Calculated properties

When elpasolite AlLiK2F6 in Fm-3m, no. 225 is calculated with PBE, the volume is 12.7 Å3/atom. Experiment gives AlLiK2F6 (Fm-3m) a volume of 12.06 Å³/atom (diffraction).
We ran r2SCAN on Sn2InAgS6 in C2/m, no. 12 (remark: without LO-TO splitting) and found that its ω_max(Γ) is 312 cm^-1.
We ran r2SCAN on Ru2RbP2 in I4/mmm, no. 139 and found that its crystal density is 5.41 g cm⁻³, its ΔE vs. competing phases is -91 meV atom⁻¹, its cohesive energy per atom is 4.76 eV atom⁻¹ and its DOS at the Fermi level is 0.44 per eV per atom.
We ran r2SCAN on GdScSi in I4/mmm and found that its volume is 23.2 Å3/atom.
When Fe2KRbS4 in C2, no. 5 is calculated with r2SCAN, the largest atomic magnetic moment is 3.26 μ_B and the volume magnetization μ0M is 0.00 T.
We ran DD-r2SCANH on BeB2F8 in I-42d, no. 122 and found that its minimum direct energy gap less the fundamental gap with the dielectric-dependent hybrid DD-r²SCANH is 0.03 eV.
When Tl2Cu2TiS4 in P42/mcm is calculated with HSE06, the calculated energy band gap is 1.76 eV.
When BaMg2Sb2 in P-3m1 is calculated with diffusion Monte Carlo on cohesion (with LDA's fixed nodes), the DMC cohesive energy is 2.98 eV atom⁻¹.
We ran r2SCAN on Ca3Mg3Sb4 in P3m1 and found that its magnetization M is 0.00 μB per atom.
We ran r2SCAN on CoYGeH2 in P63/mmc, no. 194 (remark: the magnetic order is undecided) and found that its magnetization M is 0.06 μB per atom.
We ran r2SCAN+rVV10 on Ni3Mn2Ge in P63/mmc, no. 194 and found that its volume is 12.3 Å3/atom.
We ran HSE06 on AuO2H in Pmn21, no. 31 and found that its calculated minimum vertical gap between the valence and conduction bands is 3.76 eV, its crystal density is 7.43 g cm⁻³ and its ΔE vs. competing phases is 68 meV atom⁻¹.
We ran r2SCAN+rVV10 on AlBiO3 in Cm, no. 8 and found that its strongest IR peak position is 476 cm^-1, its IR intensity of the strongest mode is 855 km/mol per formula unit, its summed intensity of all IR-active modes per unit volume is 85.42 km/mol per Å³, its fraction of the total IR intensity in the strongest line is 17 % and its ω_max(Γ) without LO-TO splitting is 689 cm^-1.
When NbAlO4 in F-43m, no. 216 is calculated with r2SCAN, the magnetization M is 0.00 μB per atom.
We ran PBE on Nb8Ti5 in I4/m, no. 87 and found that its crystal density is 7.08 g cm⁻³, its ΔE vs. competing phases is 46 meV atom⁻¹, its cohesive energy per atom is 6.29 eV atom⁻¹ and its DOS at the Fermi level is 1.95 per eV per atom.
We ran r2SCAN on TiO2 in I-42d and found that its crystal density is 3.64 g cm⁻³ and its cohesive energy per atom is 6.60 eV atom⁻¹. In the lab, TiO2 (phase not stated) shows a density of 4170 kg/m³ (rhombic form). In the lab, TiO2 (rutile, P42/mnm) shows a cohesive energy of 6.6 eV per atom.
When ordered Rb0.2Li0.8Br in I-4, no. 82 is calculated with r2SCAN+rVV10, the crystal density is 3.02 g cm⁻³, the ΔE vs. competing phases is 57 meV atom⁻¹ and the cohesive energy per atom is 3.20 eV atom⁻¹.
We ran r2SCAN on KBaNbO4 in C2/m and found that its electronic dielectric constant is 3.07, its frequency of the softest optical mode at the Brillouin-zone center is 26 cm^-1 and its maximum phonon frequency ω_max at Γ (with NAC) is 838 cm^-1.
We ran PBE on U2LaSe4 in I-42d, no. 122 and found that its magnetization M is 0.99 μB per atom.
When CuCr2O7 in C2/c is calculated with r2SCAN+U (remark: the magnetic order is undecided), the magnetization M is 0.00 μB per atom.
When Fe4Ba4O11 in C2/m, no. 12 is calculated with r2SCAN, the calculated minimum vertical gap between the valence and conduction bands is 1.10 eV.
We ran r2SCAN on Ni2MnTa in I-4m2, no. 119 and found that its magnetization M is 0.85 μB per atom.
We ran r2SCAN on Mo4LaO12 in Im-3m, no. 229 (without spin polarization) and found that its crystal density is 5.22 g cm⁻³, its cohesive energy per atom is 5.94 eV atom⁻¹ and its DOS at the Fermi level is 0.212 per eV per atom.
We ran PBE on Sn3Zr5C in P63/mcm, no. 193 and found that its enthalpy of formation is -0.69 eV atom⁻¹.